DFT results

With DFT-PBEsol, we obtain for Sn2Li2C3 [R3m] ((0001) biaxial strain, ε = +0.8%) a lattice constant a of 3.521 Å, a lattice parameter c of 27.45 Å, a theoretical density of 4.857 g/cc, a mean nearest-neighbor separation of 2.163 Å, a d_min(Li–first shell) of 2.150 Å and a longest Li bond length in the first coordination shell of 2.455 Å.
Calculations on CdMgTe2 [P-4m2] with DFT-PBE yield a lattice constant a of 4.650 Å, a lattice parameter c of 6.536 Å, a theoretical density of 4.606 g/cc, a mean nearest-neighbor separation of 2.830 Å, a d_min(Te–first shell) of 2.818 Å and a longest Te bond length in the first coordination shell of 2.866 Å.
Calculations on a sheet of BiSb5Te9 with DFT-PBE yield a lattice constant a of 4.329 Å, a b of 22.54 Å, a mean nearest-neighbor separation of 3.052 Å, a vertical height h between the lowest and highest atoms of 7.493 Å, a d_min(Sb–first shell) of 2.995 Å and a longest Sb bond length in the first coordination shell of 3.231 Å.
With PBE+D3(BJ), we obtain for W3MoS3Se5 [P3m1] (-3.6% biaxial strain in the (0001) plane) a lattice constant a of 3.113 Å, a lattice parameter c of 25.41 Å, a theoretical density of 8.861 g/cc, a mean nearest-neighbor separation of 2.451 Å, a d_min(S–first shell) of 2.393 Å and a longest S bond length in the first coordination shell of 2.394 Å.
With PBE+U, we obtain for Fe7CoCr4O16 [P-4m2] a lattice constant a of 6.014 Å and a lattice parameter c of 8.625 Å.
With DFT-PBE, we obtain for lead zirconate titanate 50/50 [Imm2] a lattice constant a of 5.801 Å, a b of 8.091 Å, a lattice parameter c of 5.911 Å, a theoretical density of 7.775 g/cc and a mean nearest-neighbor separation of 2.037 Å.
Calculations on MoWS2Te2 [P3m1] ((0001) biaxial strain, ε = +0.75%) with PBE+D3(BJ) yield a lattice constant a of 3.345 Å, a lattice parameter c of 12.92 Å, a theoretical density of 7.947 g/cc, a mean nearest-neighbor separation of 2.524 Å, a d_min(Mo–first shell) of 2.426 Å and a longest Mo bond length in the first coordination shell of 2.710 Å.
With DFT-PBEsol, we obtain for GaLuPAs [Pmm2] ((010) biaxial strain, ε = +1.6%) a lattice constant a of 4.114 Å, a b of 4.072 Å, a lattice parameter c of 6.199 Å, a theoretical density of 5.605 g/cc, a mean nearest-neighbor separation of 2.503 Å and a d_min(Lu–first shell) of 2.641 Å.
Calculations on CoFeB2 [Pmn2_1] with DFT-PBE yield a lattice constant a of 2.992 Å, a b of 5.314 Å, a lattice parameter c of 3.960 Å, a theoretical density of 7.196 g/cc and a mean nearest-neighbor separation of 1.960 Å.
Calculations on 3R-niobium(IV) selenide with PBE+D3(BJ) yield a lattice constant a of 3.416 Å, a lattice parameter c of 18.57 Å, a theoretical density of 6.658 g/cc, a mean nearest-neighbor separation of 2.590 Å, a d_min(Nb–first shell) of 2.588 Å and a longest Nb bond length in the first coordination shell of 2.595 Å. In the lab, it shows a = 3.45 Å (3R). In the lab, NbSe2 (hexagonal, P63/mmc) shows a density of 6.3 g/cm³ (298 K).
With DFT-r2SCAN, we obtain for Cu5In3O4 [C2] ((001) biaxial strain, ε = -1%) a lattice constant a of 6.069 Å, a b of 7.276 Å, a lattice parameter c of 9.063 Å, a theoretical density of 6.066 g/cc, a mean nearest-neighbor separation of 1.949 Å and a d_min(O–first shell) of 1.810 Å.
With DFT-PBE, we obtain for TiZrHfO6 [P3m1] a lattice constant a of 3.567 Å, a lattice parameter c of 8.593 Å, a theoretical density of 7.251 g/cc and a mean nearest-neighbor separation of 2.128 Å.
With rev-vdW-DF2, we obtain for MoWTe4 [Cm] (uniaxially strained by -1.6% along [010]) a lattice constant a of 14.35 Å, a b of 3.485 Å, a lattice parameter c of 6.155 Å, a theoretical density of 8.622 g/cc, a mean nearest-neighbor separation of 2.727 Å and a d_min(W–first shell) of 2.728 Å.
Calculations on In2SeS [P6_3mc] with PBE+D3(BJ) yield a lattice constant a of 3.955 Å, a lattice parameter c of 16.49 Å, a theoretical density of 5.064 g/cc, a mean nearest-neighbor separation of 2.598 Å, a d_min(S–first shell) of 2.554 Å and a longest S bond length in the first coordination shell of 2.554 Å.
Calculations on V3Al [Pm-3n] with DFT-PBEsol yield a lattice constant a of 4.764 Å, a theoretical density of 5.522 g/cc and a mean nearest-neighbor separation of 2.452 Å. Experimentally, V3Al (Pm-3n) has a = 4.83 Å (X-ray powder diffraction).
Calculations on dipalladium silicide [P-62m] (at 2.5 GPa) with DFT-PBEsol yield a lattice constant a of 6.461 Å, a lattice parameter c of 3.410 Å, a theoretical density of 9.733 g/cc, a mean nearest-neighbor separation of 2.452 Å, a d_min(Si–first shell) of 2.404 Å and a longest Si bond length in the first coordination shell of 2.619 Å. Experiment gives Pd2Si (C22 type, P-62m) at ambient pressure a = 6.49, c = 3.45 Å. Experiment gives Pd2Si (hexagonal, large cell, P-62m) at ambient pressure a density of 9.46 g/cm³.